Computed values

Within DFT (r2SCAN), monoclinic Nb3C2 in C2/m is found to have an electronic DOS in a window of about ±0.2 eV centered on the Fermi energy of 0.491 states/eV per atom. Within DFT (r2SCAN), tetragonal V2Pd3 in I4/mmm is found to have a V/N of 14.1 A^3/atom. MoRu in Pmma was studied in DFT (r2SCAN), where its electronic DOS in a window of about ±0.2 eV centered on the Fermi energy equals 1.116 states/eV per atom, its Fermi velocity averaged over the Fermi surface equals 3.857 10⁵ m/s, its polarization-averaged intraband plasma energy equals 6.724 eV and its direction-averaged ρλ equals 5.724 10⁻¹⁶ Ω m². 2H-tungsten(IV) sulfide was studied in DD-r2SCANH, where its computed band-gap energy equals 1.51 eV. Experimentally, it has a band gap of 1.38 eV. Within hybrid DFT (HSE06), rhombohedral ordered Mg0.2Cd0.8S in R3m (-1.2% biaxial strain in the (11-20) plane) is found to have a computed E_g^dir of 2.354 eV, a strain energy per atom of 2.071 meV atom⁻¹ and an average in-plane stress (tensile positive) of -1.107 GPa. Within DFT (PBEsol), GaAl3As3Sb in P3m1 (-1.2% biaxial strain in the (0001) plane) is found to have a V/N of 23.9 A^3/atom. Within hybrid DFT (HSE06), rhombohedral ordered In0.8Ga0.2As0.2Sb0.8 in R3m is found to have a computed band-gap energy of 0.00 eV. Within DFT (r2SCAN), monoclinic Ga2TeSSe in Cc is found to have a unit-cell parameter a of 10.46 Å, a unit cell dimension b of 9.819 Å, a c-axis lattice parameter of 7.278 Å, a ρ of 4.328 g cm⁻³, an average nearest-neighbor distance of 2.389 Å and a lattice angle β of the conventional cell of 129.1 degrees.